{"formula": "Mg4S2SeTe", "sg": "Cm", "xc": "PET-OMAD-S (machine-learned potential)", "remark": "without LO-TO splitting", "highest-frequency Γ mode without LO–TO splitting [cm-1]": 327}
{"formula": "MoCu3", "sg": "Pmmm", "xc": "PET-OMat-S (machine-learned potential)", "volume per atom [Å^3/atom]": 13}
{"formula": "CaAuZn2Sn", "sg": "I4mm", "xc": "SG4", "average DOS within approximately ±0.2 eV of the Fermi level [states/eV per atom]": 0.427}
{"formula": "Ca2LaTaO6", "sg": "R-3", "case": "pressure: 20 GPa", "xc": "DFT-r2SCAN", "a-axis lattice constant [angstrom]": 5.766, "lattice constant c [angstrom]": 13.34, "ρ_calc [g cm⁻³]": 6.433, "mean nearest-neighbor separation [angstrom]": 2.038, "shortest bond length from Ca to its first coordination sphere [angstrom]": 2.199, "d_max from Ca to its first coordination shell [angstrom]": 2.506}
{"formula": "CsAlC2O6", "sg": "R-3", "xc": "mBJ", "remark": "doubtful", "effective mass of electrons [m0]": 1.98}
{"formula": "Ga4TiO8", "sg": "C2/m", "xc": "r²SCAN+rVV10", "volume per atom [Å^3/atom]": 11}
{"formula": "HfTaSi", "sg": "Ima2", "case": "in the HfZrSi lattice", "xc": "DFT-r2SCAN", "remark": "without LO-TO splitting", "highest-frequency Γ mode without LO–TO splitting [cm-1]": 335}
{"formula": "AgAuO2", "sg": "Pmmm", "xc": "WC", "average DOS within approximately ±0.2 eV of the Fermi level [states/eV per atom]": 0.358, "⟨vF⟩ [10⁵ m/s]": 3.093}
{"formula": "Sn2GeSi5", "sg": "P3m1", "case": "under biaxial strain of +1.6% in the (0001) plane, other dimensions fixed", "xc": "DFT-PBEsol", "lowest zone-center optical phonon frequency (negative if imaginary) [cm-1]": 46.01}
{"formula": "Pb2MgSn2S5", "sg": "R-3m", "xc": "DFT (LDA)", "average DOS within approximately ±0.2 eV of the Fermi level [states/eV per atom]": 0.025}
{"formula": "Nb2Tl", "sg": "I4/mmm", "xc": "DFT-PBEsol", "volume per atom [Å^3/atom]": 19}
{"formula": "LaAlSeS", "sg": "Pm", "xc": "DFT (LDA)", "remark": "doubtful: the gap is so narrow that the bands may be inverted", "effective mass of electrons [m0]": 0.44}
{"formula": "Ba2Sr2Ti2Te3Se5", "sg": "P1", "xc": "DFT-PBEsol", "orientationally averaged electronic relative permittivity εr,∞": 7.112, "directionally averaged long-wavelength refractive index": 2.667}
{"formula": "Sn6Si5Ge", "sg": "Cm", "xc": "DFT-PBEsol", "remark": "doubtful: it relaxed to a cell whose proportions differ from the given one's by over 8%", "directional harmonic mean hole mass ⟨1/mh*⟩⁻¹ [m0]": 0.064, "Voigt–Reuss–Hill shear modulus [GPa]": 37.30, "E_VRH [GPa]": 92.79, "highest Γ-point phonon frequency of the simulation cell [cm-1]": 456.4, "E_mix (ref. SnGe and SnSi, both Imm2) [meV per atom]": 6.240, "ν (Hill average)": 0.244}
{"formula": "Ni5PtCo2", "sg": "I4/mmm", "xc": "LDA (VWN)", "average DOS within approximately ±0.4 eV of the Fermi level [states/eV per atom]": 1.440, "DOS spin polarization near EF [%]": -66.10, "maximum site-projected spin moment [μ_B]": 1.720}
{"formula": "Sb2Se2Te", "sg": "R-3m", "xc": "rVV10", "volume per atom [Å^3/atom]": 30, "measured": "Sb2Se2Te (R3m): volume 28.79 Å³/atom (diffraction)"}